According to MS2, a (100) slab of α-cristobalite SiO2 [No. 92] (d_slab = 5.0 Å) has an ionization energy of 8.75 eV. Experiment gives SiO2 (amorphous) an ionisation energy of 9.4 eV.

According to HSE06@PBE, a (11-20) slab of 3R-GaAgO2 (d_slab = 9.0 Å) has a calculated direct band gap of 1.938 eV. Experiment gives bulk GaAgO2 (β, cristobalite structure, Pna21) a band gap of 2.18 eV.

According to PBE+D4, GaInSe3 [No. 160] has a calculated band gap of 0.33 eV.

According to PET-OMat-S+D3(BJ) (machine-learned potential), a neutral Mg vacancy in Mg2SSe [P-4m2] (32-atom cell, from the pure elements) has an E_f of 5.30 eV.

At the PBE level, MoN [No. 194] shows an electronic DOS in a window of about ±0.2 eV centered on the Fermi energy of 0.377 states/eV per atom.

At the PBE level, a (110) slab of SnHfS4 [No. 88] (d_slab = 6.6 Å) shows a mean NN distance of 2.454 Å, a separation of the film's two opposite outermost atomic planes of 6.074 Å and a shortest interatomic contact of 2.403 Å.

At the PET-OMat-S (machine-learned potential) level, a (101) slab of NiHf4P [No. 124] (d_slab = 4.0 Å) shows a specific surface energy of 1.70 J/m².

At the PBE+D3 level, a neutral phosphorus-site vacancy in Ga3P2Sb [No. 119] (30-atom supercell, referenced to the pure elements) (remark: doubtful: it includes the strain energy of another functional's geometry) shows an E_f of 2.73 eV.

At the rev-vdW-DF2 level, HfCl4 [No. 13] (remark: doubtful: it includes the strain energy of another functional's geometry) shows a formation energy of -2.00 eV atom⁻¹. Experiment gives HfCl4 (P2/c) a formation enthalpy of -233.9 kcal/mol.

According to r2SCAN+D3(BJ), a 2D sheet of Nb2PdS6 [No. 12] (1-layer slab) has a formation energy of -0.94 eV atom⁻¹.

At the PBEsol level, substitutional indium on the aluminum site in AlTaTiC [No. 164] (sublattice concentration 1/8) shows an electronic DOS in a window of about ±0.4 eV centered on the Fermi energy of 0.317 states/eV per atom.

According to r2SCAN, Zr substituting for Y in YNbO4 [P2/c] (1 in 4) has an a of 5.092 Å, a cell length b of 5.356 Å, a unit-cell parameter c of 5.266 Å, an average nearest-neighbor distance at the 8-coordinate dopant site of 2.232 Å and a change in average atomic volume of -2.460 %.

At the SevenNet-0 (machine-learned potential) level, AlInPSb [No. 156] shows a formation energy of -0.21 eV atom⁻¹.

At the PBE level, Nb2C [No. 164] shows an electronic DOS in a window of about ±0.2 eV centered on the Fermi energy of 0.456 states/eV per atom.

According to PBE, a (100) slab of InYN2 [No. 129] (d_slab = 6.9 Å) has a specific surface energy of 1.58 J/m².

According to rVV10, substitutional chlorine on the sulfur site (site 5 of 7) in Mo2W2S7Te [No. 156] (sublattice concentration 1/21) (remark: doubtful) has an energy of substitution of 1.36 eV.

At the PBEsol level, a (11-20) slab of AlNb2C MAX phase (d_slab = 4.7 Å) shows an electronic DOS in a window of about ±0.2 eV centered on the Fermi energy of 0.505 states/eV per atom.

At the PBE level, a neutral oxygen-site vacancy (site 3 of 3) in Al3AgLi2O6 [No. 12] (36-atom host supercell) shows a mean outward displacement of first-shell atoms from the defect site of -0.003 Å and a maximum host-atom displacement of 0.173 Å.

At the PET-OMat-S (machine-learned potential) level, CuAu-ordered GaSb0.5As0.5 [No. 115] shows a K0 of 51 GPa.

According to MACE-MPA-0 (machine-learned potential), ordered InP0.5Sb0.5 [No. 166] (remark: without LO-TO splitting) has a top zone-centre optical mode of 160 cm⁻¹.

According to MS2, substitutional silicon on the phosphorus site (site 3 of 6) in Ga5BP6 [No. 156] (sublattice concentration 1/18) (remark: doubtful: it includes the strain energy of another functional's geometry) has an energy of substitution of 1.99 eV.

According to PET-OMat-S (machine-learned potential), a (001) slab of FeB [No. 63] (d_slab = 7.4 Å) has a specific surface energy of 3.03 J/m².

At the rVV10 level, a (001) slab of ThB12 [No. 225] (d_slab = 7.6 Å) shows an electronic DOS in a window of about ±0.2 eV centered on the Fermi energy of 0.418 states/eV per atom.

At the LDA level, CuInSn2O6 [R3] shows a calculated band gap of 0.00 eV.

According to LDA, Sn2ZrGeO8 [No. 82] has a formation energy of -2.30 eV atom⁻¹.

According to PBE+D3(BJ), a neutral aluminum-site vacancy in ordered In0.5Al0.5Sb [No. 115] (32-atom supercell, referenced to the pure elements) (remark: doubtful: it includes the strain energy of another functional's geometry) has an E_f of 1.37 eV.

According to BLYP, a (110) slab of delta-TiH2 (d_slab = 7.7 Å) has an electronic DOS in a window of about ±0.2 eV centered on the Fermi energy of 0.504 states/eV per atom.

According to PW91, Au3CuSn4 [C2/m] has an electronic DOS in a window of about ±0.2 eV centered on the Fermi energy of 0.327 states/eV per atom.

At the GFN1-xTB (tight binding) level, ordered MoS1.5Se0.5 [No. 6] (remark: doubtful: it relaxed to a cell whose proportions differ from the given one's by over 8%) shows a calculated maximum bandgap in the neighbourhood of the Fermi energy of 1.062 eV and a calculated E_LUMO − E_HOMO of 1.062 eV. In the lab, MoS1.5Se0.5 (alloy, P63/mmc) shows an optical gap of 1.79 eV (1 layer, photoluminescence).

At the PBE0@PBE level, a 2D sheet of Sb2SeS2 shows an electron affinity of 4.75 eV.

According to PBE, a (11-20) slab of NiMgO2 [No. 166] (d_slab = 6.0 Å) has a mean NN distance of 2.010 Å, a separation of the film's two opposite outermost atomic planes of 4.373 Å and a shortest interatomic contact of 1.998 Å.

According to vdW-DF2, a (11-20) slab of ferroelectric NbLiO3 [No. 161] (d_slab = 5.2 Å) has an ionization energy of 7.05 eV.